hexagonal Ti4InGeC2(11-20) surface (space group P-6m2), 4.6 Å thick / N12 / computed energy gap 0.00 eV
tetragonal Mg4FeRh5(101) surface (space group P4/mmm), 6.0 Å thick / DFT-HSE06 / computed energy gap 0.00 eV
BeZn3SeTe3 (space group Cm), (010) surface, 4.1 Å film / vdW-DF3-opt1 / computed energy gap 2.81 eV
tetragonal Fe5Sb4(110) surface (space group I4/m), 6.5 Å thick / DFT-r2SCAN / computed energy gap 0.00 eV
tetragonal CaNi2In2(100) surface (space group I4/mmm), 4.3 Å thick / v2-sregTM / computed energy gap 0.00 eV
B2 iron monosilicide(110) surface, 9.7 Å thick / DFT-r2SCAN / computed energy gap 0.00 eV; vs experiment: bulk FeSi (B20, P213): band gap = 0.06 eV (approximate value)
monoclinic KLiZnTe2(110) surface (space group C2/m), 8.3 Å thick / N12-SX / computed energy gap 2.86 eV
cubic CoAl12 (space group Im-3) / optPBE-vdW / computed energy gap 0.00 eV
tetragonal Sr2ZrTiO6 (space group I4/m) / DFT-HSE06 / computed energy gap 4.18 eV
hexagonal Hf4InGaN2(11-20) surface (space group P-6m2), 8.0 Å thick / r2SCAN+SOC / computed energy gap 0.00 eV
orthorhombic Zr2Co2Al(010) surface (space group Immm), 10.4 Å thick / HISS / computed energy gap 0.00 eV
rhombohedral Mg2Cd3S5(11-20) surface (space group R-3m), 3.8 Å thick / DFT-HSE06 / computed energy gap 2.36 eV
La3Ga2Ge4, thin (001)-oriented layer, ≈8-Å-thick layer with the outermost Ga substituted by Zn, indices in the ordered crystal's lattice basis / DFT-HSE06 / computed energy gap 0.00 eV
cubic TaNi2Al (space group Fm-3m) / HSEsol+SOC / computed energy gap 0.00 eV; vs experiment: band gap = 0 eV (Heusler, a metal, no gap)
monoclinic NaLiB12C2 (space group Pm) / GW (G₀W₀@r2SCAN) / computed energy gap 2.64 eV
trigonal Mg2Al2Se5 (space group P-3m1), 2D sheet, 1L / GW (G₀W₀@PBEsol) / computed energy gap 2.99 eV
CoCu4, thin (0001)-oriented layer, slab thickness ca. 10 Å, Miller indices {111} in the underlying cubic lattice, Ru substitution at the outermost Cu positions / HSE03 / computed energy gap 0.00 eV
tetragonal U2W(100) surface (space group I4/mmm), 6.8 Å thick / HSE12s / computed energy gap 0.00 eV
tetragonal ZrRhCuSi2(100) surface (space group I-4m2), 5.6 Å thick / r2SCAN+SOC / computed energy gap 0.00 eV
Zr4Se3Te5 (space group Pm), sheet, 1 layer / r2SCAN+D3(BJ) / computed energy gap 0.00 eV
orthorhombic MoMn2B4(100) surface (space group Immm), 7.5 Å thick / DFT-HSE06 / computed energy gap 0.00 eV
WMoS2Se2 (space group P2/m) / PBEsol+DMFT / computed energy gap 0.88 eV; vs experiment: WMoS2Se2 (alloy, P63/mmc): optical gap = 1.74 eV (nanostructure, UV-Vis absorbance)
tetragonal YTi2Ga2(100) surface (space group I4/mmm), 8.0 Å thick / HISS / computed energy gap 0.00 eV
orthorhombic FeGaGe(010) surface (space group Fddd), 8.5 Å thick / DFT-PBEsol / computed energy gap 0.00 eV
triclinic SnZnO2(001) surface (space group P-1), 22.2 Å thick / HISS / computed energy gap 2.76 eV
orthorhombic W2VSnS8 (space group Imm2) / r2SCAN+D3(BJ) / computed energy gap 0.00 eV
monoclinic PtAgCu2Al6 (space group Cm) / DFT-PBEsol / computed energy gap 0.00 eV
monoclinic Li8Te3SeO16 (space group P2) / DFT-HSE06 / computed energy gap 3.93 eV
monoclinic Pd5Cd (space group C2/m) / DFT-r2SCAN / computed energy gap 0.00 eV
Mg3Zn2In, thin (110)-oriented layer, ≈9-Å-thick layer with the outermost Mg substituted by Ca, indices in the ordered crystal's lattice basis / DFT-HSE06 / computed energy gap 0.00 eV
TaAu2Cu, thin (110)-oriented layer, thickness ≈ 8 Å, Li substituted for the outermost Au / DFT-r2SCAN / computed energy gap 0.00 eV
MgTaPt2, thin (110)-oriented layer, thickness ≈ 12 Å, In substituted for the outermost Mg / DFT-r2SCAN / computed energy gap 0.00 eV